{"compound": "Cu1 Pt2 S4", "space_group": "P2/m", "method": "DFT (r2SCAN)", "relative coherence contribution to the lattice thermal conductivity at 300 K (BTE, r2SCAN) [%]": 1, "r2SCAN-BTE orientationally averaged lattice thermal conductivity at 300 K in the isotopically pure limit [W/(m·K)]": 10.36, "fractional four-phonon contribution to the inverse lifetime of heat-carrying phonons at 300 K from Boltzmann transport theory at the r2SCAN level [%]": 11}
{"compound": "Ruddlesden-Popper Ba₂ZrO₄", "method": "Boltzmann equation in r2SCAN", "relative coherence contribution to the lattice thermal conductivity at 300 K (BTE, r2SCAN) [%]": 8, "r2SCAN direction-averaged lattice thermal conductivity κL at 300 K [W/(m·K)]": 3.62, "max-to-min anisotropy ratio of the phonon thermal conductivity at 300 K from r²SCAN BTE calculations": 1.32, "smallest eigenvalue of the κL tensor at 300 K (r2SCAN-BTE) [W/(m·K)]": 2.99, "r2SCAN BTE mode-averaged phonon linewidth normalized by frequency at 300 K [%]": 4.5}
{"compound": "Al1 P2 Rb1 Zn1", "space_group": "Cccm", "method": "Boltzmann equation in r2SCAN", "relative coherence contribution to the lattice thermal conductivity at 300 K (BTE, r2SCAN) [%]": 5, "average lattice thermal conductivity at 300 K from the Boltzmann transport equation with r2SCAN [W/(m·K)]": 2.35}
{"compound": "α-B₂O₃", "method": "DFT (r2SCAN)", "relative coherence contribution to the lattice thermal conductivity at 300 K (BTE, r2SCAN) [%]": 4, "max-to-min anisotropy ratio of the phonon thermal conductivity at 300 K from r²SCAN BTE calculations": 2.17, "smallest eigenvalue of the κL tensor at 300 K (r2SCAN-BTE) [W/(m·K)]": 5.05, "r2SCAN BTE mode-averaged phonon linewidth normalized by frequency at 300 K [%]": 1.1, "r2SCAN-BTE phonon thermal conductivity at 300 K, maximised over all directions [W/(m·K)]": 10.97, "r2SCAN-BTE orientationally averaged lattice thermal conductivity at 300 K in the isotopically pure limit [W/(m·K)]": 9.33}
{"compound": "O5 Ta2", "space_group": "C2/m", "system": "temperature: 300", "method": "DFT (r2SCAN)", "relative coherence contribution to the lattice thermal conductivity at 300 K (BTE, r2SCAN) [%]": 4, "fractional four-phonon contribution to the inverse lifetime of heat-carrying phonons at 300 K from Boltzmann transport theory at the r2SCAN level [%]": 11}
{"compound": "O4 Pt1 S1", "space_group": "C2/c", "method": "Boltzmann equation in r2SCAN", "relative coherence contribution to the lattice thermal conductivity at 300 K (BTE, r2SCAN) [%]": 1, "r2SCAN direction-averaged lattice thermal conductivity κL at 300 K [W/(m·K)]": 13.6, "max-to-min anisotropy ratio of the phonon thermal conductivity at 300 K from r²SCAN BTE calculations": 1.43, "smallest eigenvalue of the κL tensor at 300 K (r2SCAN-BTE) [W/(m·K)]": 11.41, "r2SCAN BTE mode-averaged phonon linewidth normalized by frequency at 300 K [%]": 1.6}
{"compound": "B8 Ba3 S16 Sr1", "space_group": "P422", "method": "Boltzmann equation in r2SCAN", "relative coherence contribution to the lattice thermal conductivity at 300 K (BTE, r2SCAN) [%]": 4, "average lattice thermal conductivity at 300 K from the Boltzmann transport equation with r2SCAN [W/(m·K)]": 7.26, "mean phonon Γ/ω (r2SCAN, 300 K) [%]": 1.6}
{"compound": "Cd2 Na3 O6 Ta1", "space_group": "C2/m", "method": "Boltzmann equation in r2SCAN", "relative coherence contribution to the lattice thermal conductivity at 300 K (BTE, r2SCAN) [%]": 11, "r2SCAN direction-averaged lattice thermal conductivity κL at 300 K [W/(m·K)]": 3.82, "max-to-min anisotropy ratio of the phonon thermal conductivity at 300 K from r²SCAN BTE calculations": 1.46, "smallest eigenvalue of the κL tensor at 300 K (r2SCAN-BTE) [W/(m·K)]": 2.92, "r2SCAN BTE mode-averaged phonon linewidth normalized by frequency at 300 K [%]": 4.2}
{"compound": "orthorhombic Ca₂Si", "method": "Boltzmann equation in r2SCAN", "relative coherence contribution to the lattice thermal conductivity at 300 K (BTE, r2SCAN) [%]": 12, "r2SCAN direction-averaged lattice thermal conductivity κL at 300 K [W/(m·K)]": 2.4, "max-to-min anisotropy ratio of the phonon thermal conductivity at 300 K from r²SCAN BTE calculations": 1.14, "smallest eigenvalue of the κL tensor at 300 K (r2SCAN-BTE) [W/(m·K)]": 2.23, "r2SCAN BTE mode-averaged phonon linewidth normalized by frequency at 300 K [%]": 2.2}
{"compound": "O3 Rh2", "space_group": "Pbcn", "method": "DFT (r2SCAN)", "relative coherence contribution to the lattice thermal conductivity at 300 K (BTE, r2SCAN) [%]": 1, "max-to-min anisotropy ratio of the phonon thermal conductivity at 300 K from r²SCAN BTE calculations": 1.18, "smallest eigenvalue of the κL tensor at 300 K (r2SCAN-BTE) [W/(m·K)]": 43.87, "r2SCAN BTE mode-averaged phonon linewidth normalized by frequency at 300 K [%]": 0.4, "r2SCAN-BTE phonon thermal conductivity at 300 K, maximised over all directions [W/(m·K)]": 51.84, "phonon mean free path at which the normalized cumulative κL reaches 0.5 (BTE with r2SCAN, T = 300 K) [nm]": 125.2}
{"compound": "Mg1 Na2 O12 Si5", "space_group": "P2/c", "method": "Boltzmann equation in r2SCAN", "relative coherence contribution to the lattice thermal conductivity at 300 K (BTE, r2SCAN) [%]": 13, "r2SCAN direction-averaged lattice thermal conductivity κL at 300 K [W/(m·K)]": 5.62, "max-to-min anisotropy ratio of the phonon thermal conductivity at 300 K from r²SCAN BTE calculations": 1.71, "smallest eigenvalue of the κL tensor at 300 K (r2SCAN-BTE) [W/(m·K)]": 4.41, "r2SCAN BTE mode-averaged phonon linewidth normalized by frequency at 300 K [%]": 1.4}
{"compound": "pyrochlore Y₂Pt₂O₇", "method": "Boltzmann equation in r2SCAN", "relative coherence contribution to the lattice thermal conductivity at 300 K (BTE, r2SCAN) [%]": 2, "average lattice thermal conductivity at 300 K from the Boltzmann transport equation with r2SCAN [W/(m·K)]": 21.01, "max-to-min anisotropy ratio of the phonon thermal conductivity at 300 K from r²SCAN BTE calculations": 1.00, "smallest eigenvalue of the κL tensor at 300 K (r2SCAN-BTE) [W/(m·K)]": 21.01, "r2SCAN BTE mode-averaged phonon linewidth normalized by frequency at 300 K [%]": 1.3, "phonon thermal conductivity for 20 nm grains at 300 K calculated with r2SCAN [W/(m·K)]": 4.1}
{"compound": "Ca3 Ga2 P4", "space_group": "C2/c", "method": "Boltzmann equation in r2SCAN", "relative coherence contribution to the lattice thermal conductivity at 300 K (BTE, r2SCAN) [%]": 14, "average lattice thermal conductivity at 300 K from the Boltzmann transport equation with r2SCAN [W/(m·K)]": 2.11, "lattice thermal conductivity anisotropy κ_max/κ_min at 300 K (r2SCAN)": 1.3, "lowest directional κL at 300 K (r2SCAN) [W/(m·K)]": 1.77, "mean phonon Γ/ω (r2SCAN, 300 K) [%]": 2.8}
{"compound": "marcasite FeTe₂", "space_group": "Pnnm", "method": "Boltzmann equation in r2SCAN", "relative coherence contribution to the lattice thermal conductivity at 300 K (BTE, r2SCAN) [%]": 0.0, "r2SCAN direction-averaged lattice thermal conductivity κL at 300 K [W/(m·K)]": 18.4, "max-to-min anisotropy ratio of the phonon thermal conductivity at 300 K from r²SCAN BTE calculations": 1.11, "smallest eigenvalue of the κL tensor at 300 K (r2SCAN-BTE) [W/(m·K)]": 17.52, "r2SCAN BTE mode-averaged phonon linewidth normalized by frequency at 300 K [%]": 0.4, "measured": "thermal conductivity = 3.36 W/(m K) (polycrystal, 300 K, measured total)"}
{"compound": "Na5 O4 Y1", "space_group": "Immm", "method": "Boltzmann equation in r2SCAN", "relative coherence contribution to the lattice thermal conductivity at 300 K (BTE, r2SCAN) [%]": 9, "average lattice thermal conductivity at 300 K from the Boltzmann transport equation with r2SCAN [W/(m·K)]": 4.64, "max-to-min anisotropy ratio of the phonon thermal conductivity at 300 K from r²SCAN BTE calculations": 2.08, "smallest eigenvalue of the κL tensor at 300 K (r2SCAN-BTE) [W/(m·K)]": 3.36, "r2SCAN BTE mode-averaged phonon linewidth normalized by frequency at 300 K [%]": 3.4, "phonon thermal conductivity for 20 nm grains at 300 K calculated with r2SCAN [W/(m·K)]": 2.5}
{"compound": "Ca1 P2 Zn2", "space_group": "P-3m1", "method": "Boltzmann equation in r2SCAN", "relative coherence contribution to the lattice thermal conductivity at 300 K (BTE, r2SCAN) [%]": 2, "r2SCAN direction-averaged lattice thermal conductivity κL at 300 K [W/(m·K)]": 6.33, "max-to-min anisotropy ratio of the phonon thermal conductivity at 300 K from r²SCAN BTE calculations": 1.47, "smallest eigenvalue of the κL tensor at 300 K (r2SCAN-BTE) [W/(m·K)]": 4.81, "r2SCAN BTE mode-averaged phonon linewidth normalized by frequency at 300 K [%]": 2.4, "measured": "thermal conductivity = 3.3 W/(m K) (295 K, experimental lattice thermal conductivity)"}
{"compound": "Sm3(BO3)S3", "space_group": "P-1", "method": "Boltzmann equation in r2SCAN", "relative coherence contribution to the lattice thermal conductivity at 300 K (BTE, r2SCAN) [%]": 8, "average lattice thermal conductivity at 300 K from the Boltzmann transport equation with r2SCAN [W/(m·K)]": 3.22, "lattice thermal conductivity anisotropy κ_max/κ_min at 300 K (r2SCAN)": 1.4, "lowest directional κL at 300 K (r2SCAN) [W/(m·K)]": 2.66, "mean phonon Γ/ω (r2SCAN, 300 K) [%]": 2.1}
{"compound": "Pt1 S1 Si1", "space_group": "P2₁/c", "method": "Boltzmann equation in r2SCAN", "relative coherence contribution to the lattice thermal conductivity at 300 K (BTE, r2SCAN) [%]": 0.0, "r2SCAN direction-averaged lattice thermal conductivity κL at 300 K [W/(m·K)]": 28.2, "max-to-min anisotropy ratio of the phonon thermal conductivity at 300 K from r²SCAN BTE calculations": 1.59, "smallest eigenvalue of the κL tensor at 300 K (r2SCAN-BTE) [W/(m·K)]": 20.85, "r2SCAN BTE mode-averaged phonon linewidth normalized by frequency at 300 K [%]": 0.3}